DFT results

With WC, we obtain for a CrCo₂Al(110) slab (#225) (8.0 Å film) (remark: doubtful) a calculated band gap of 0.0 eV. Experimentally, bulk CrCo2Al (L2_1, Fm-3m) has a band gap of 0 eV (metallic, no gap).
Calculations on In2SeS (Pm) with HSE06 yield a calculated band gap of 1.5 eV.
Calculations on PbAs₂O₆ (#162) with LDA yield a calculated band gap of 2.0 eV.
With PBE+D3(BJ), we obtain for a two-dimensional structure of BiSb₃Te₆ (#8) (2 layers) a calculated band gap of 0.4 eV. In the lab, bulk BiSb3Te6 (alloy, R-3m) shows a band gap of 0.17 eV (FTIR absorption edge).
With HSE06@PBE, we obtain for a two-dimensional structure of CdTeMoO₆ (#113) (1 layer) a calculated band gap of 4.7 eV. In experiments on bulk CdTeMoO6 (tetragonal, P-421m), the band gap is 3.59 eV.
Calculations on an ordered Hf₀.₅Ti₀.₅O₂(010) slab (#7) (4.9 Å film) with PBEsol yield a calculated band gap of 3.4 eV. When Hf0.5Ti0.5O2 (orthorhombic, Pbcn) is measured, the optical gap is 3.42 eV (nanostructure, nanocrystalline sputtered film, allowed indirect transition, optical transmission).
With r²SCAN+D3(BJ), we obtain for Na₂SnO₃ (#15) a calculated band gap of 3.4 eV. In experiments on it, the band gap is 4.2 eV (powder, diffuse reflectance at room temperature).
Calculations on TiSe (Pnma) with PBEsol yield a calculated band gap of 0.0 eV.
Calculations on Hf₄TiSnS₁₂ (#2) with vdW-DF-cx yield a calculated band gap of 0.0 eV.
Calculations on a two-dimensional structure of ScAgP₂S₆ (#163) (1 layer) with r²SCAN+D3(BJ) yield a calculated band gap of 2.3 eV.
Calculations on the (100) surface of Al5P4As (I-4) (4.4 Å film) with HSE06 yield a calculated band gap of 1.4 eV.
With HSE06@PBE, we obtain for HfZrS4 (P2/m) a calculated band gap of 1.6 eV.
Calculations on AlGaNAs (#25) with HSE06 yield a calculated band gap of 0.0 eV.
Calculations on ZrTi3O8 (C2/m) with GW (G0W0@PBE) yield a calculated band gap of 3.1 eV.
With PBE0@PBE, we obtain for RbO₃Cl (#160) a calculated band gap of 7.8 eV.
Calculations on a two-dimensional structure of ordered Hf₀.₅Ti₀.₅SSe (#6) (2 layers) with PBE yield a calculated band gap of 0.0 eV.
Calculations on a two-dimensional structure of Si₃C₅ (#8) (1 layer) with rev-vdW-DF2 yield a calculated band gap of 0.7 eV.
Calculations on BeZn₂SSe₂ (#156) with HSE06 yield a calculated band gap of 3.1 eV.
With PBE+D3(BJ), we obtain for Cs₂Rb₃KBr₆ (#65) a calculated band gap of 4.2 eV.
With HSE06@PBE, we obtain for Ge₂SiN₄ (#11) a calculated band gap of 4.2 eV.
With HSE06@PBE, we obtain for a sheet of MgPbO2 (P4mm) (4 layers) a calculated band gap of 2.6 eV.
Calculations on a ferroelectric NaNO₂(100) slab (3.5 Å film) with HSE06@PBE yield a calculated band gap of 4.8 eV. When bulk NaNO2 (Imm2) is measured, the optical gap is 3.14 eV (single crystal, 298 K, approximate, optical absorption edge).
With HSE06@PBE, we obtain for a B₂AsSb(112̄0) slab (#160) (7.2 Å film) a calculated band gap of 1.1 eV.
With PBEsol, we obtain for Pb5S3Te2 (R-3m) a calculated band gap of 0.4 eV.